compound & symmetry & system & theory & remark & mean atomic volume [Å3/atom] & measured \\
\hline
Cr2FeGaN & P4/mmm & +2.4% biaxial strain in the (001) plane & r2SCAN meta-GGA & - & 12.2 & - \\
Bi$_2$PbBa$_2$ & Cmc2$_1$ & - & DFT (PBEsol) & - & 39.4 & - \\
Bi$_2$PbS$_4$ & R$\bar{3}$m & -2% biaxial strain parallel to (0001) & rev-vdW-DF2 & - & 25.7 & unstrained Bi2PbS4 (Pnma): volume = 24.86 Å³/atom (diffraction) \\
IrMn & P4/mmm & +1.5% biaxial strain in the (001) plane & r2SCAN meta-GGA & - & 13.9 & unstrained IrMn (P4/mmm): volume = 13.53 Å³/atom (diffraction) \\
TiNb6In & Amm2 & at 1.5 GPa & SevenNet-0 (machine-learned potential) & - & 18.5 & - \\
GaAgMgTe$_3$ & Cm & - & r2SCAN meta-GGA & - & 31.8 & - \\
Ni$_2$Co$_3$Ru$_2$ & R3m & - & r2SCAN meta-GGA & not the ground state & 11.8 & - \\
AuAgI$_4$ & C2/m & - & PET-MAD-S 1.6+D3(BJ) (machine-learned potential) & - & 38.2 & - \\
Bi$_4$Sc$_5$Se & I4/m & - & r2SCAN meta-GGA & - & 25.9 & - \\
MgCoNi3O8 & R-3m & - & DFT (PBEsol) & - & 10.0 & - \\
TiHf$_3$Se$_8$ & R$\bar{3}$m & - & r2SCAN+D3(BJ) & - & 25.0 & - \\
SnGeO3 & P21/m & - & HSE06+D3 & - & 14.9 & - \\